Calculated properties

* Ti2TaZrSi4 [Fmmm]: PET-MAD-S 1.6 (machine-learned potential) total energy with respect to the Pmmm-ordered phase 8.470 meV per atom
* BiNbLi2Se6 [R-3]: PBEsol average DOS within approximately ±0.2 eV of the Fermi level 0.639 states/eV per atom
* B11 AuTi: PET-OMat-S (machine-learned potential) mean atomic volume 17.1 Å^3/atom [experiment: AuTi (Pm-3m): volume 17.23 Å³/atom (diffraction)]
* AgCuCl2 [P4/mmm]: PBEsol elastic constant C44 5.92 GPa, Poisson's ratio νH in the Hill approximation 0.439, longitudinal sound velocity vl (polycrystalline) 3.671 km s⁻¹, polycrystalline transverse sound velocity 1.210 km s⁻¹, Debye temperature from elastic constants 155.8 K
* 2H-SnS2, +1.6% equibiaxial strain in (0001), other strain components zero: PBE0 computed minimum vertical band gap 2.839 eV [experiment: unstrained SnS2 (CdI2 type, P-3m1): smallest direct gap 2.88 eV (single crystal, forbidden direct transitions, optical absorption)]
* perovskite FeSrO3, FM: HSE06 net magnetization 0.80 μB/atom [experiment: FeSrO3 (Pm-3m): saturation moment per atom 0.7 μB (in a saturating field, 4 K, pulsed-field magnetization along [111])]
* AlAg2Co2As [P3m1], uniaxial strain ∥ [0001]: +4.5%: PBE mean atomic volume 15.8 Å^3/atom
* HfSi [Cmmm], using the TiSi cell parameters: PW91 average DOS within approximately ±0.2 eV of the Fermi level 0.315 states/eV per atom, Fermi-surface average of vF 7.001 10⁵ m/s
* ordered Sr0.5Ca0.5CuSb [P-3m1], uniaxial strain ∥ [0001]: +1%: PBE a-axis lattice constant 4.505 Å, cell parameter along the c axis 8.643 Å, crystal density 5.447 g cm⁻³, avg. NN distance rNN 2.855 Å, smallest first-neighbour distance of calcium 3.278 Å, largest Ca–ligand distance in the first coordination shell 3.321 Å
* Hg6SSe3Te2 [P3m1], using the Cd6SSe3Te2 cell parameters: r²SCAN computed bandgap 0.00 eV
* ScGaAl2N4 [Pm], +4.5% biaxial strain in the (010) plane, other dimensions held: PBEsol E_strain 56.61 meV per atom, mean in-plane normal stress in the tension-positive convention 15.98 GPa
* ordered K0.5Rb0.5AlGeO4 [P3], (0001) plane strained biaxially by +1%: r²SCAN E_strain 0.833 meV per atom, mean in-plane normal stress in the tension-positive convention 1.094 GPa
* SnZnAs2 [R3m]: PBE+D3(BJ) (remark: doubtful) average DOS within approximately ±0.2 eV of the Fermi level 0.063 states/eV per atom
* cubic ZrPbO3: PBEsol mean atomic volume 14.1 Å^3/atom [experiment: ZrPbO3 (Pbam): volume 14.27 Å³/atom (100 K, diffraction)]
* TaYSr2F12 [C222]: PET-MAD-S 1.6 (machine-learned potential) mean atomic volume 14.1 Å^3/atom
* SnPbO2, two-dimensional structure, uniaxial Δa/a0 = -0.75%, with a the shortest lattice vector: r²SCAN (remark: doubtful) conduction band minimum below the vacuum level 3.11 eV
* MoZrO5 [I4mm], at a pressure of 8 GPa: PBEsol CBM effective mass 0.41 m0
* LiV2O4 [Fd-3m], +1.5% biaxial strain in the (001) plane: CHGNet 0.3.0 (machine-learned potential) mean atomic volume 10.8 Å^3/atom [experiment: unstrained LiV2O4 (Fd-3m): volume 10.00 Å³/atom (295 K, diffraction)]
* ordered HfNCl0.5Br0.5 [Pmm2]: optB88-vdW mean atomic volume 19.9 Å^3/atom
* ordered W0.5Mo0.5 [Cmmm], at a pressure of 6 GPa: WC average DOS within approximately ±0.2 eV of the Fermi level 0.538 states/eV per atom, Fermi-surface average of vF 8.053 10⁵ m/s
* In3BP4 [P-43m]: PET-MAD-S 1.6 (machine-learned potential) mean atomic volume 21.4 Å^3/atom
* double perovskite AgRb2SbCl6, (111) plane strained biaxially by +1.2%: r²SCAN mean atomic volume 30.1 Å^3/atom
* Au3SnSb [P2/m]: PET-OMat-S (machine-learned potential) mean atomic volume 24.1 Å^3/atom
* ordered Pt2Ge0.5Si0.5 [C2/m], at a pressure of 6 GPa: PET-OMat-S (machine-learned potential) mean atomic volume 15.9 Å^3/atom